First-principles data

Cu3TeS3F (R3m) was studied in DFT (PBEsol), where its Hill shear modulus equals 17.86 GPa, its VRH-averaged elastic modulus E equals 49.46 GPa, its elastic constant C11 equals 107.9 GPa, its elastic constant C12 equals 52.50 GPa and its elastic constant C13 equals 52.46 GPa.
Within PBE0, La3Cu3Sb4 (I-43d) is found to have an onset of the high-absorption region (α ≥ 10/μm) of 1.846 eV, a reflectance at 589 nm of 48.71 %, a refractive index n (λ = 589 nm) of 5.443, a 589 nm extinction coefficient of 0.966, a refractive index n (λ = 193 nm) of 1.556 and a 193 nm extinction coefficient of 2.526.
Within DFT (PBEsol), Cu2V (Cmcm) is found to have a N(E) within ~0.4 eV of EF of 0.929 states/eV per atom.
Within DFT (PBEsol), NaCl-type InAs (at 1 GPa) is found to have an incompressibility of 77 GPa. As measured, InAs (6-coordinate, Fm-3m) has a bulk modulus of 40.6 GPa (high-pressure phase).
Within r2SCAN+rVV10, MnCa2O3 (Immm) (remark: doubtful) is found to have a hole eff. mass (directional harmonic avg.) of 5.838 m0.
Be3HgS4 (P-43m) was studied in DFT (PBEsol) (remark: without LO-TO splitting), where its highest phonon wavenumber at q = 0 (without LO–TO splitting) equals 556 cm-1.
Within r2SCAN+D3(BJ), Sr10N4SeS3 (P1) (-3% equibiaxial strain in (010), other strain components zero) is found to have a hole eff. mass (directional harmonic avg.) of 1.847 m0, an energy difference ΔE with respect to the unstrained lattice of 19.40 meV per atom and a mean biaxial stress (tension positive) of -4.386 GPa.
Within PET-OMAD-S (machine-learned potential), Ag6CaSi2 (P4/mmm) is found to have a Hill shear modulus of 30.55 GPa, a VRH-averaged elastic modulus E of 82.67 GPa, an elastic constant C11 of 127.2 GPa, an elastic constant C12 of 59.75 GPa, an elastic constant C13 of 88.03 GPa and an elastic constant C33 of 125.5 GPa.
Pb3CdTe4 (P-43m) (on the lattice of Pb3ZnTe4) was studied in r2SCAN meta-GGA, where its avg. NN distance rNN equals 2.924 Å and its average of the 4 shortest interatomic distances from the Cd site equals 2.820 Å.
Lu2SiSe (R-3m) was studied in DFT (PBEsol), where its N(E) within ~0.2 eV of EF equals 0.251 states/eV per atom, its mean Fermi speed equals 5.139 10⁵ m/s, its Hill shear modulus equals 45.54 GPa, its VRH-averaged elastic modulus E equals 113.5 GPa, its elastic constant C11 equals 123.7 GPa and its elastic constant C12 equals 43.77 GPa.
Ti2Co3Al (P4/mmm) (-1.5% biaxial strain in the (001) plane) was studied in DFT (PBEsol) (remark: doubtful), where its energy difference ΔE with respect to the unstrained lattice equals 5.180 meV per atom.
Within vdW-DF2, CdGaBiSe (R3m) is found to have a formation energy per atom of -0.32 eV/atom.
Co3Ni3Ge2Si4 (Pm) was studied in r2SCAN meta-GGA, where its N(E) within ~0.4 eV of EF equals 0.499 states/eV per atom.
Within r2SCAN meta-GGA, Co2Pd2Cu3 (Imm2) (+1% uniaxial strain along [100]) is found to have a N(E) within ~0.2 eV of EF of 0.645 states/eV per atom, a spin polarization around the Fermi energy of -54.71 %, a highest spin magnetic moment among all atomic sites of 2.164 μB, an energy difference ΔE with respect to the unstrained lattice of 0.211 meV per atom and a uniaxial stress σ (positive in tension) of 0.795 GPa.
Within HSE06 hybrid DFT, Mg2Sc2Pd3Pt9 (Cm) (Cm order with 33% unlike pairs) is found to have a computed bandgap of 0.00 eV.
Within ωB97X, Mg2Ba2Sb2O (I4/mmm) is found to have a computed bandgap of 4.43 eV.
SnCd3O (Pm-3m) was studied in HSE06 hybrid DFT, where its N(E) within ~0.2 eV of EF equals 0.295 states/eV per atom.
InCrTe4 (P2/m) (uniaxial strain ∥ [010]: -3%) was studied in DFT (PBEsol), where its unit-cell parameter a equals 5.832 Å, its b lattice parameter equals 3.748 Å, its c-axis lattice parameter equals 7.482 Å, its ρ equals 6.954 g/cm³, its avg. NN distance rNN equals 2.694 Å and its d_min(Te–first shell) equals 2.621 Å.
Within MACE-MPA-0 (machine-learned potential), Cu2BaS2 (I4/mmm) is found to have a volume of 19.8 Å^3/atom. When Cu2BaS2 (Pnma) is measured, the volume is 19.51 Å³/atom (diffraction).
Sn4PtNiFe2V4 (I-4) was studied in HSE06 hybrid DFT, where its computed direct gap Eg,dir equals 1.266 eV, its Hill shear modulus equals 40.04 GPa, its VRH-averaged elastic modulus E equals 111.3 GPa, its elastic constant C11 equals 267.8 GPa, its elastic constant C12 equals 119.7 GPa and its elastic constant C13 equals 115.7 GPa.
Cu2GeSe3 (Cm) was studied in DFT (PBEsol), where its unit-cell parameter a equals 6.850 Å, its b lattice parameter equals 11.78 Å, its c-axis lattice parameter equals 6.744 Å, its ρ equals 5.658 g/cm³, its avg. NN distance rNN equals 2.366 Å and its angle between the a and c axes of the conventional cell equals 109.7 °. As measured, Cu2GeSe3 (tetragonal) has a density of 5.57 g/cm³ (directly measured).
Within WC, HfNiGa (P-62m) (+3% uniaxial strain along [0001]) is found to have a N(E) within ~0.2 eV of EF of 0.425 states/eV per atom.
NaCl-type ThS was studied in r2SCAN meta-GGA (remark: doubtful), where its mean Fermi speed equals 5.333 10⁵ m/s.
VAg2BaTeS2Se (P1) (in the BaAg2HfTeS2Se lattice) was studied in r2SCAN meta-GGA, where its computed bandgap equals 0.00 eV.